LDA+U gives NbAu2 (#191) (at 3 GPa) a mean atomic volume of 16 Å^3/atom. In the lab, NbAu2 (P6/mmm) at ambient pressure shows a volume of 16.69 Å³/atom (diffraction).

HSE06@PBE gives ordered Hf0.5Zr0.5S2 (#12) (+1% biaxial strain in the (100) plane) a calculated electronic band gap of 1.7 eV.

PBEsol gives V3PdCu3Mg (#99) (+2.4% biaxial strain in the (001) plane) (remark: doubtful: the average over energy may be far from the value at the Fermi level itself, and can even change the other way) an electronic density of states near the Fermi level (within about 0.2 eV) of 0.619 states/eV per atom.

PBEsol predicts that TaNbC2 (P-6) has an E_f of -0.1 eV/atom.

r2SCAN gives ordered Ca0.5Sr0.5PtO3 (#187) a direction-averaged hole mass mh (harmonic mean) of 1.723 m0.

PBEsol predicts that CeAlSn (I41md) (-2.4% biaxial strain in the (001) plane, other dimensions held) has a spin polarisation near the Fermi level of 80.60 %, a maximum atom-resolved spin moment of 0.736 μB, an elastic strain energy of 14.19 meV per atom and an avg. in-plane stress (+ = tension) of -4.072 GPa.

PBE+D3 gives Zn2SSe (P3m1) a mean atomic volume of 21 Å^3/atom.

PBEsol gives HfSn3Se8 (Cmmm) (at 1 GPa) (remark: doubtful: the average over energy may be far from the value at the Fermi level itself, and can even change the other way) an electronic density of states near the Fermi level (within about 0.4 eV) of 0.357 states/eV per atom.

WC gives rhombohedral BaTiO3 (remark: doubtful: it includes the strain energy of another functional's geometry) a total energy with respect to the Amm2 structure of -0.01 meV per atom.

PBEsol gives Hf4C3N (#221) a ρ of 13.12 g/cm^3, a mean NN distance of 2.295 angstrom, a lattice parameter a of 4.590 angstrom and a Hf-site bond length averaged over the 6 nearest neighbours of 2.295 angstrom.

PBE predicts that hexagonal Li3Sb (#194) has a mean atomic volume of 20 Å^3/atom. Experiment gives Li3Sb (P63/mmc) a volume of 19.88 Å³/atom (diffraction).

SevenNet-0 (machine-learned potential) predicts that Zr2NTe (#123) (remark: without LO-TO splitting) has a top zone-centre optical mode of 336 cm⁻¹.

PBE predicts that HfZr2NbO8 (P-4m2) (-3% biaxial strain in the (110) plane) (remark: doubtful) has an electronic density of states near the Fermi level (within about 0.4 eV) of 0.246 states/eV per atom.

PBE+D3(BJ) predicts that TaWSSe3 (#156) (-0.75% biaxial strain in the (0001) plane) has an electronic density of states near the Fermi level (within about 0.2 eV) of 0.445 states/eV per atom, an elastic strain energy of 1.610 meV per atom and an avg. in-plane stress (+ = tension) of -1.693 GPa.

PET-OMAD-S (machine-learned potential) gives LaHfPt2 (#38) (remark: without LO-TO splitting) a top zone-centre optical mode of 153 cm⁻¹.

r2SCANh gives Cd5S2Se2Te (I-4m2) (-3% uniaxial strain along [001]) a calculated lowest direct band-gap energy E_dir of 1.601 eV.